r2SCAN predicts that a sheet of Cd2SSe (remark: doubtful) has an E<sub>vac</sub> − E<sub>VBM</sub> of 5.04 eV.
r²SCAN+D3(BJ) gives K<sub>2</sub>NaCl<sub>3</sub> (P-3m1) (biaxially strained by -2.4% in the (0001) plane) a total energy per atom referenced to zero strain of 3.892 meV per atom and an average in-plane stress (tensile positive) of -0.834 GPa.
PET-OMat-S (machine-learned potential) gives MoSi2-type FeAl<sub>2</sub> an elastic tensor component C<sub>44</sub> of 153.8 GPa, a Poisson's ratio (Voigt–Reuss–Hill average) of 0.220, a polycrystalline longitudinal sound velocity of 7.523 km/s, a transverse acoustic velocity v<sub>T</sub> in polycrystalline form of 4.510 km/s and a Debye temperature Θ<sub>D</sub> from the average sound velocity of 635.8 K.
As measured, Sn (alpha (diamond cubic), Fd-3m) has a highest zone-centre phonon of 196.7 cm⁻¹ (film, 300 K, Raman mapping). WC predicts that alpha-Sn (remark: without LO-TO splitting) has a maximum zone-center phonon frequency (no LO-TO splitting) of 184 cm⁻¹.
PBE gives BiSbO<sub>4</sub> (P-4m2) (pressure: 12 GPa) a ΔV/V<sub>0</sub> of -8.417 %.
SevenNet-l3i5 (machine-learned potential) gives CuBiO<sub>2</sub> (P4mm) a minimum optical phonon frequency ω<sub>min</sub> at the Γ point (imaginary modes negative) of 101.0 cm⁻¹.
PBE predicts that perovskite RbMnF<sub>3</sub> (Pm-3m) (remark: not the ground state) has an atomic volume of 15.9 Å3/atom.
PET-MAD-S 1.6 (machine-learned potential) gives Cd4S3Te (P3m1) (-3.6% biaxial strain in the (0001) plane) (remark: without LO-TO splitting) a maximum zone-center phonon frequency (no LO-TO splitting) of 307 cm⁻¹.
LDA gives an isolated sheet of SnSb<sub>2</sub>Te<sub>4</sub> (isotropic in-plane strain of +3%) a calculated minimum direct band gap of 0.761 eV.
When AgGaTe2 (I-42d) is measured, the volume is 29.51 Å³/atom (diffraction). rev-vdW-DF2 predicts that AgGaTe<sub>2</sub> (R3m) has an atomic volume of 25.4 Å3/atom.
PBEsol predicts that ordered PbHf<sub>0.5</sub>Ti<sub>0.5</sub>O<sub>3</sub> (Pmm2) has an atomic volume of 13.3 Å3/atom.
MACE-MPA-0 (machine-learned potential) gives Ge<sub>3</sub>N<sub>4</sub> (I-43d) (uniaxial [110] strain of +1.2%) an atomic volume of 11.8 Å3/atom.